Calculated properties

With optB88-vdW, we obtain for the (010) surface of RhPd5 (space group Cmmm) (5.8 Å film) a calculated band gap of 0.0 eV.
Calculations on the (11-20) surface of GaB2P2Sb (space group P3m1) (5.4 Å film) with r²SCAN+D4 yield a calculated band gap of 0.0 eV.
With HSE06, we obtain for the (100) facet of VO<sub>2</sub> (space group P-1) (9.2 Å slab) a calculated band gap of 1.6 eV. Experimentally, bulk VO2 (P-1) has a band gap of 0.6 eV (infrared micro-reflectance and micro-ellipsometry).
With HSE06, we obtain for the (110) facet of Gd<sub>2</sub>Ge<sub>2</sub>O<sub>7</sub> (space group C2/m) (11.1 Å slab) a calculated band gap of 5.2 eV.
Calculations on CaRhP (space group I41md) with HSE06 yield a calculated band gap of 0.0 eV.
Calculations on the (010) facet of Sc<sub>3</sub>SiTe<sub>2</sub> (space group C2/m) (12.0 Å slab) with HSE06 yield a calculated band gap of 0.0 eV.
With PBEsol+DMFT, we obtain for YFeGe2 (space group R-3m) (remark: not the ground state) a calculated band gap of 0.0 eV.
With r²SCAN-L, we obtain for MgPdAg<sub>6</sub> (space group Fmmm) a calculated band gap of 0.0 eV.
Calculations on the (11-20) facet of ZnGeN<sub>2</sub> (space group R3m) (6.4 Å slab) with HSE06 yield a calculated band gap of 1.8 eV. Experiment gives bulk ZnGeN2 (Pna21) a band gap of 3.2 eV (powder, diffuse reflectance at room temperature).
With GLLB-SC, we obtain for ordered Sn<sub>2.5</sub>Ge<sub>0.5</sub>N<sub>4</sub> (space group R-3m) a calculated band gap of 1.2 eV.
Calculations on the (101) facet of NiAuSn<sub>4</sub> (space group P4/mmm) (14.9 Å slab) with HSE06 yield a calculated band gap of 0.0 eV.
With BEEF-vdW, we obtain for CuAl<sub>2</sub>AsSe<sub>2</sub> (space group F222) a calculated band gap of 0.7 eV.
With GGA-PBEsol, we obtain for CdSnO<sub>3</sub> (space group R3c) a calculated band gap of 0.8 eV. As measured, CdSnO3 (perovskite) has a band gap of 3.0 eV.
With r²SCAN+rVV10, we obtain for the (11-20) facet of ordered Hg<sub>0.25</sub>Zn<sub>0.75</sub>S (space group P3m1) (3.9 Å slab) a calculated band gap of 2.7 eV.
Calculations on Y<sub>2</sub>RuFe<sub>3</sub> (space group P6<sub>3</sub>/mmc) with HSEsol yield a calculated band gap of 0.0 eV.
With GGA-PBEsol, we obtain for Cd5STeSe3 (space group Cm) a calculated band gap of 0.0 eV.